Computed values

With rVV10, we obtain for LiTl (Fd-3m) a volume per atom of 23.4 Å3/atom. When LiTl (Pm-3m) is measured, the volume is 20.32 Å³/atom (diffraction).
Calculations on Hf2ZrMoN4 (P3m1) with PET-OMat-S (machine-learned potential) yield a K0 of 241 GPa.
With PBEsol+SOC, we obtain for Co3Ru3TaW (P4mm) ((001) in-plane biaxial strain of +0.75%) a density of states within about 0.2 eV of the Fermi energy of 0.917 states/eV per atom.
With PBE+D3(BJ), we obtain for AuI2K5O2 (Pbam) (remark: doubtful: the result may have an error that comes from the set-up or the analysis) a hole eff. mass (directional harmonic avg.) of 6.789 m0.
Calculations on Al3NP2 (P3m1) ((0001) in-plane biaxial strain of -3%) with LDA yield a calculated E_gap of 0.00 eV.
With HSE06, we obtain for BaO6SrTi2 (Amm2) ((001) in-plane biaxial strain of +2.4%) a calculated lowest direct band-gap energy E_dir of 3.772 eV. As measured, BaO6SrTi2 (alloy, Pm-3m) has a smallest direct gap of 3.96 eV (film, optical transmittance).
With r²SCAN, we obtain for Au2P2Si (Cmcm) (at p = 1.5 GPa) a density of states within about 0.2 eV of the Fermi energy of 0.310 states/eV per atom.
With PBE+D3(BJ), we obtain for Bi3SbS3Te3 (R3m) a volume per atom of 28.7 Å3/atom.